Computed values

compound, space group, system, theory, net spin moment [μB per atom], measured
C20H14MnO10, "P-1, no. 2", -, rVV10, 0.1, -
Sr2CaCoS6, "P21/c, no. 14", fixed Sr2CaIrS6 cell, DFT-r2SCAN, 0.1, -
LiCrS2, P-3m1, on the lattice of LiCrSe2, TPSS, 0.8, -
EuNiGe3, "I4mm, no. 107", -, DFT-PBEsol, 1.3, "saturation moment per atom = 1.4 μB (BaNiSn3-type tetragonal, single crystal, in a saturating field, 1.8 K, single-crystal magnetisation)"
FePt4Zn, P4/mmm, -4.5% biaxial strain in the (001) plane, DFT-PBEsol, 0.6, -
VPdSi, "Pnma, no. 62", -, HSE03, 0.7, -
Co2AgAl, "P4/mmm, no. 123", fixed Co2CuAl cell, DFT-PBEsol, 0.5, -
PVO4, "Cmcm, no. 63", -, DFT-HSE06, 0.3, -